DFT results

| Formula | Symmetry | System | Theory | Remark | Result | experimental value |
|---|---|---|---|---|---|---|
| MnNiGaSn | F-43m | - | MS2 | - | calculated electronic band gap 0.00 eV | - |
| manganese silicon nitride | Pna2₁ | biaxial ε∥ = +1%, (010) plane | r2SCAN | - | directional harmonic mean hole mass ⟨1/mh*⟩⁻¹ 1.378 m₀; largest local magnetic moment (spin contribution) 4.274 μ_B; strain energy per atom 2.159 meV per atom; avg. in-plane stress (+ = tension) 3.400 GPa | - |
| Sr₃ZrSn₂O₉ | Cmmm | biaxial ε∥ = +1%, (010) plane | PBE | - | calculated electronic band gap 2.34 eV | - |
| SnGeSSe | Pmc2₁ | +1% [001] uniaxial strain | LDA | - | calculated direct band gap 0.968 eV | - |
| GeSi₂N₄ | Cc | +0.5% [010] uniaxial strain | GFN1-xTB (tight binding) | - | average electron effective mass 0.69 m₀ | - |
| Sc8O8STe3 | P4/mmm | on the lattice of Y8O8STe3 | PBEsol | - | nearest-neighbor distance averaged over all atoms 2.400 angstrom; mean Sc-site bond distance (CN = 4) 2.140 angstrom | - |
| TaCrN₂ | P3m1 | - | PBEsol | - | heat of formation -0.72 eV/atom | - |
| In6As5Sb | P3m1 | - | PBE0 | - | calculated direct band gap 0.556 eV | - |
| LaPd₅ | P6/mmm | biaxial ε∥ = -3%, (0001) plane | r2SCAN | - | lattice strain perpendicular to the (0001) planes 2.437 % | - |
| Mn6ZnGeC2 | P4/mmm | +1.5% uniaxial strain along [001], other dimensions held | AM05 | - | density of states within about 0.2 eV of the Fermi energy 0.773 states/eV per atom; spin polarisation of the electronic states near the Fermi level -34.44 %; largest local magnetic moment (spin contribution) 1.930 μ_B | - |
| cubic zinc(II) sulfide | - | (001) in-plane biaxial strain of +2%, no out-of-plane cell relaxation | PBE0@PBE | - | calculated direct band gap 4.032 eV | unstrained ZnS (zincblende, F-43m): band gap 3.66 eV (300 K) |
| In₃NPAs | P3m1 | - | r2SCAN | without LO-TO splitting | top zone-centre optical mode 498 1/cm | - |
| MnRu₂Co | Imm2 | - | PBE | - | total magnetic moment per atom 1.14 μ_B/atom | - |
| CsRbW4N12 | F-43m | - | LDA | - | atomic volume 16.2 Å3/atom | - |
| Sn₂Ge₂SSe₃ | R3̄m | - | PBE | - | lowest zone-center optical phonon frequency (negative if imaginary) -99.62 1/cm | - |
| A15 Mo₃Os | - | biaxial ε∥ = -1.2%, (001) plane | PBEsol | without LO-TO splitting | top zone-centre optical mode 306 1/cm | - |
| Ti₂RhAl | P4/mmm | - | PET-OMat-S (machine-learned potential) | - | c11 120.7 GPa; c12 181.2 GPa; c13 112.3 GPa; c33 175.4 GPa; c44 52.38 GPa | - |
| VBrCl | Cm | - | PBE0 | - | total magnetic moment per atom 0.00 μ_B/atom | - |
| TaW | Cmmm | - | PBEsol | - | atomic volume 16.5 Å3/atom | - |
| MoSSe | P-3m1 | - | HSE06@PBE | - | calculated electronic band gap 1.03 eV | MoSSe (Janus 1H monolayer, P3m1): optical gap 1.75 eV (monolayer, 77 K, photoluminescence) |
| SnGe₂SeTe₂ | P3m1 | - | LDA | - | calculated electronic band gap 0.33 eV | - |
| KLaSn₂O₆ | P4/mmm | - | MACE-MPA-0 (machine-learned potential) | without LO-TO splitting | top zone-centre optical mode 704 1/cm | - |
| cuprite dicopper oxide | - | +3% [110] uniaxial strain | PBEsol | doubtful | σ_uniaxial (tensile > 0) 0.293 GPa | - |
| cadmium thiogallate (CdGa₂S₄) | - | +3% [100] uniaxial strain | PBEsol | - | lattice constant c 10.13 angstrom; crystallographic density Dx 3.991 g/cm^3; nearest-neighbor distance averaged over all atoms 2.336 angstrom; minimum distance from Cd to its nearest neighbors 2.523 angstrom; longest Cd bond length in the first coordination shell 2.530 angstrom; average transverse strain -0.940 % | unstrained CdGa2S4 (defect chalcopyrite, I-4): density 4.03 g/cm³; unstrained CdGa2S4 (thiogallate, I-4): a = 5.577, c = 10.08 Å |